Simulation summary

Sc3Ag3VTe8 (R-3m) by N12 -> total magnetic moment per atom 0.10 Bohr magnetons per atom
CrP2Se6 (No. 146), +3% biaxial strain in (0001), no Poisson relaxation by rev-vdW-DF2 -> total magnetic moment per atom 0.22 Bohr magnetons per atom
CrTi2NbN4 (No. 8), parallel spin configuration by OFR2 -> total magnetic moment per atom 0.24 Bohr magnetons per atom
H6VO3F3 (No. 160) by DFT (r2SCAN) -> total magnetic moment per atom 0.15 Bohr magnetons per atom
Mg2MnSe3 (No. 44) by MS2 -> total magnetic moment per atom 0.83 Bohr magnetons per atom
CrAl2Mo2C5 (R3m) by DFT (PBEsol) -> total magnetic moment per atom 0.06 Bohr magnetons per atom
Mn2Ga2Si (No. 164), ferromagnetic (11-20) planes stacked antiferromagnetically by vdW-DF2 -> total magnetic moment per atom 0.00 Bohr magnetons per atom
rubidium cobalt fluoride (No. 123), in the unit cell of KCoF3 by optB86b-vdW -> total magnetic moment per atom 0.00 Bohr magnetons per atom
TiHf2VO8 (No. 21), biaxial ε_∥ = +2%, (100) plane by WC -> total magnetic moment per atom 0.08 Bohr magnetons per atom
Mn5Co3Ni6 (Cm) by DFT (r2SCAN) -> total magnetic moment per atom 1.71 Bohr magnetons per atom
Fe2PtNi4 (No. 44) by DFT (r2SCAN) -> total magnetic moment per atom 1.32 Bohr magnetons per atom
MnFe8Co3Pd4 (No. 99), in the unit cell of MnFe8Co3Ni4 by DFT (PBEsol) (remark: doubtful) -> total magnetic moment per atom 1.22 Bohr magnetons per atom
FeNi5 (No. 65), under uniaxial strain of +1.5% in the [001] direction by DFT (r2SCAN) -> total magnetic moment per atom 1.08 Bohr magnetons per atom
Co2Ru4Ni6Cu3 (No. 12), under uniaxial strain of -1.5% in the [010] direction by HSE12 -> total magnetic moment per atom 0.88 Bohr magnetons per atom
NaTi2O4 (Pnma) by AM05 -> total magnetic moment per atom 0.14 Bohr magnetons per atom
Ti3Sn (No. 221), in the unit cell of Sc3Sn by LDA (VWN) -> total magnetic moment per atom 0.00 Bohr magnetons per atom
RbCuScF6 (P312), on the lattice of RbCuAlF6 by rSCAN -> total magnetic moment per atom 0.11 Bohr magnetons per atom
MnCr3Ga4 (No. 123) by vdW-DF-cx+SOC -> total magnetic moment per atom 1.19 Bohr magnetons per atom
TiCo4Ir3 (No. 139), under an applied pressure of 9 GPa by DFT (PBEsol) (remark: doubtful: it relaxed to a cell whose proportions differ from the given one's by over 8%) -> total magnetic moment per atom 0.71 Bohr magnetons per atom
Ti3Cu2In3 (No. 189) by DFT (r2SCAN) -> total magnetic moment per atom 0.12 Bohr magnetons per atom
V2TiReS8 (No. 25) by DFT (LDA) -> total magnetic moment per atom 0.08 Bohr magnetons per atom
CoV (Pm-3m), -0.5% uniaxial strain along [110] by PBEsol+SOC -> total magnetic moment per atom 0.91 Bohr magnetons per atom
Fe2Si (P-3m1), +0.5% biaxial strain in the (0001) plane by DFT (r2SCAN) (remark: doubtful) -> total magnetic moment per atom 0.67 Bohr magnetons per atom
double perovskite Ba2CdReO6 by PBEsol+SOC -> total magnetic moment per atom 0.09 Bohr magnetons per atom; vs measured: Ba2CdReO6 (I4/m): saturation moment per atom = 0.021 μB (polycrystal, 2 K, magnetometry at 7 T)